First-principles data

Pd6Se7Cl (Pm), close pair
functional: r2SCAN
lattice constant a: 7.432 Å
cell length b: 7.465 Å
c: 10.59 Å
d_min(Cl–Cl): 3.522 Å

CsIBr2 (R-3m)
functional: r2SCAN
lattice constant a: 6.584 Å
c: 13.02 Å
theoretical density: 4.276 g/cm^3
mean nearest-neighbour (NN) spacing: 2.986 Å
average distance between Cs and its 8 nearest neighbours: 3.829 Å
measured: CsIBr2 (Pnma): density = 4.25 g/cm³ (298 K)

Cd4BeS5 (I-4)
functional: r2SCAN
lattice constant a: 8.929 Å
c: 5.695 Å

HgCdS2 (I-42d)
functional: r2SCAN
lattice constant a: 5.897 Å
c: 11.82 Å

B2 ScRu (Pm-3m), Mn substituting for Sc, 1 in 16
functional: r2SCAN
lattice constant a: 3.188 Å
doped-site bond distance d_avg, averaged over the 8 nearest neighbours: 2.692 Å
lattice volume change on a per-atom basis: -1.103 %

rutile (TiO2), substitutional Ce impurity at the Ti site (CeTi), 1 of 8 replaced
functional: PBEsol
lattice constant a: 4.703 Å
c: 3.026 Å
doped-site bond distance d_avg, averaged over the 6 nearest neighbours: 2.199 Å
lattice volume change on a per-atom basis: 7.894 %

V3SiC (Pnma)
functional: r2SCAN
lattice constant a: 6.779 Å
cell length b: 3.014 Å
c: 11.14 Å
theoretical density: 5.627 g/cm^3
mean nearest-neighbour (NN) spacing: 2.093 Å
minimum nearest-neighbour distance: 1.970 Å

Co4HfY (F-43m), substitutional Lu impurity at the Y site (LuY), 1 of 4 replaced
functional: r2SCAN
lattice constant a: 7.002 Å
doped-site bond distance d_avg, averaged over the 16 nearest neighbours: 2.917 Å
lattice volume change on a per-atom basis: -0.600 %

Pt2Ti (Immm)
functional: r2SCAN
lattice constant a: 2.838 Å
cell length b: 3.738 Å
c: 8.622 Å
theoretical density: 15.91 g/cm^3
mean nearest-neighbour (NN) spacing: 2.722 Å
minimum nearest-neighbour distance: 2.722 Å

Al4In4As5Sb3 (Cm), substitutional S impurity at the As site (SAs) (site 3 of 5), 1 of 10 replaced
functional: r2SCAN
lattice constant a: 28.13 Å
cell length b: 4.287 Å
c: 7.442 Å
doped-site bond distance d_avg, averaged over the 4 nearest neighbours: 2.656 Å
lattice volume change on a per-atom basis: 0.251 %

Al3CoTa2 (P6_3/mmc)
functional: r2SCAN
lattice constant a: 5.070 Å
c: 7.819 Å

Ru4VZr5 (P4/mmm)
functional: PBEsol
remark: not the ground state; doubtful
lattice constant a: 3.225 Å
c: 16.35 Å
theoretical density: 8.902 g/cm^3
mean nearest-neighbour (NN) spacing: 2.797 Å
minimum nearest-neighbour distance: 2.782 Å

IrCuB (Fdd2)
functional: PBEsol
lattice constant a: 8.604 Å
cell length b: 9.849 Å
c: 6.507 Å
measured: a = 8.728, b = 9.963, c = 6.483 Å (diffraction, on the paper's own axes)

Hf3Ti2In, (010) film, about 13 Å thick ({110} on the underlying tetragonal axes)
functional: PBEsol
lattice constant a: 4.193 Å
cell length b: 4.283 Å
mean nearest-neighbour (NN) spacing: 2.945 Å
distance between the outermost atomic planes: 10.89 Å

Sc4AsSbBi2 (P2/m)
functional: r2SCAN
lattice constant a: 7.151 Å
cell length b: 4.111 Å
c: 7.194 Å

Cu2SiSeTe2 (Cmc21)
functional: r2SCAN
lattice constant a: 12.33 Å
cell length b: 7.022 Å
c: 6.695 Å
theoretical density: 5.608 g/cm^3
mean nearest-neighbour (NN) spacing: 2.431 Å
average distance between Si and its 4 nearest neighbours: 2.458 Å

ZnGaInO4 (R3m), substitutional Na impurity at the In site (NaIn), 1 of 7 replaced
functional: r2SCAN
lattice constant a: 3.333 Å
c: 25.44 Å
doped-site bond distance d_avg, averaged over the 6 nearest neighbours: 2.363 Å
lattice volume change on a per-atom basis: 0.111 %

GeTe2 (I-42d)
functional: PBEsol
lattice constant a: 5.831 Å
c: 11.17 Å

Ga3InP3Sb (Pmm2), substitutional Ge impurity at the Sb site (GeSb), 1 of 4 replaced
functional: r2SCAN
lattice constant a: 3.935 Å
cell length b: 8.141 Å
c: 5.745 Å
doped-site bond distance d_avg, averaged over the 4 nearest neighbours: 2.523 Å
lattice volume change on a per-atom basis: -1.710 %

Bi2Mn2Ca (P-3m1), substitutional Ga impurity at the Mn site (GaMn), 1 of 12 replaced
functional: r2SCAN
lattice constant a: 4.640 Å
c: 7.597 Å
doped-site bond distance d_avg, averaged over the 7 nearest neighbours: 3.074 Å
lattice volume change on a per-atom basis: 0.488 %

In4N3P (Pm)
functional: r2SCAN
lattice constant a: 6.012 Å
cell length b: 3.681 Å
c: 6.433 Å

Ga3In5As3Sb5 (Cm)
functional: r2SCAN
lattice constant a: 28.97 Å
cell length b: 4.402 Å
c: 7.632 Å

VTe2 (P-3m1)
functional: rVV10
lattice constant a: 3.749 Å
c: 6.551 Å
measured: a = 3.689, c = 6.405 Å (CdI2 type)

ZnSnSeTe (Cm)
functional: r2SCAN+rVV10
lattice constant a: 12.10 Å
cell length b: 4.195 Å
c: 4.444 Å